Simulation summary

Formula; Symmetry; Functional; Remark; E_form [eV per atom]; expt.
ZnSn; Pm-3m; MACE-MPA-0 (machine-learned potential); -; 0.13; -
Ca3 Ge1 O5; No. 215; hybrid DFT (HSE06); -; -2.64; -
Cd2 Ir3 Sr6 Zn1; No. 8; hybrid DFT (HSE06); -; -0.20; -
Te1 Y1 Zr1; No. 129; DFT (LDA); doubtful: it includes the strain energy of another functional's geometry; -0.93; -
Zr2Se3Te; P-6m2; rVV10; -; -1.04; -
Ni6 Si4 Ta1; No. 187; DFT (LDA); -; -0.61; -
Ag1 Au3 Cs4; No. 25; r2SCAN+SOC; doubtful: it includes the strain energy of another functional's geometry; -0.24; -
TiTaW2Si2; Fmm2; r2SCAN+SOC; -; -0.44; -
ScZr3Sn2; P-4m2; MACE-MPA-0 (machine-learned potential); -; -0.46; -
Cu2 Hg1 S4 Ti1; No. 121; DFT (LDA); -; -0.70; -
O4 Ta1 Y1; No. 141; DFT (r2SCAN); -; -3.46; O4 Ta1 Y1 (M' monoclinic, P2/c): formation enthalpy = -2067 kJ/mol (powder, 298 K, oxide melt solution calorimetry with literature oxide enthalpies)
Ir2PtNiAl2; P4mm; BEEF-vdW; -; -0.57; -
Ga2Al3P3As2; Imm2; hybrid DFT (HSE06); doubtful: it includes the strain energy of another functional's geometry; -0.60; -
C1 Li1 Y1; No. 216; hybrid DFT (HSE06); doubtful: it includes the strain energy of another functional's geometry; -0.23; -
Hf1 O6 Sn1 Zn2; No. 146; r2SCAN-L; -; -2.21; -
As2 Ba1 Ga2; No. 166; r2SCAN+D3(BJ); doubtful: it includes the strain energy of another functional's geometry; -0.75; -
CaSn4S5; Immm; DFT (r2SCAN); -; -0.81; -
In1 La2 N1; No. 194; DFT (PBEsol); -; -0.86; -
In3 Ru2 Ta3; No. 189; PET-MAD-S 1.6 (machine-learned potential); -; -0.11; -
Al1 In1 Nb2 O8; No. 3; r2SCAN+D3(BJ)-ATM; -; -2.78; -
Al5 Ti3; No. 42; hybrid DFT (HSE06); -; -0.22; -
Br3 Cl3 Na2 Te1; No. 8; hybrid DFT (HSE06); -; -1.07; -
Br2 Cl1 Fr1 Mn1; No. 63; hybrid DFT (HSE06); not the ground state; -1.71; -
Au3 Mo1 Zn2; No. 123; DFT (r2SCAN); -; -0.03; -
Ba2 Ge2 Rh1 Ru1; No. 115; DFT (LDA); -; -0.61; -
Ge2 Pb1 Si1; No. 12; DFT (r2SCAN); -; 0.18; -
Ge1 In2 O1; No. 166; DFT (r2SCAN); -; -0.55; -
Ba1 Pb3 Se6 Sr2; No. 12; hybrid DFT (HSE06); -; -1.42; -
Ag2 S2 Sn1 Te2 Zn1; No. 42; vdW-DF-cx; doubtful: it includes the strain energy of another functional's geometry; -0.23; -
Pt3 S5 Te1; No. 8; r2SCAN+D3(BJ); -; -0.48; -
Au2 Co1 Sc3; No. 123; DFT (r2SCAN); -; -0.70; -
As2 In4 N1 Sb1; No. 25; DFT (PBEsol); -; 0.00; -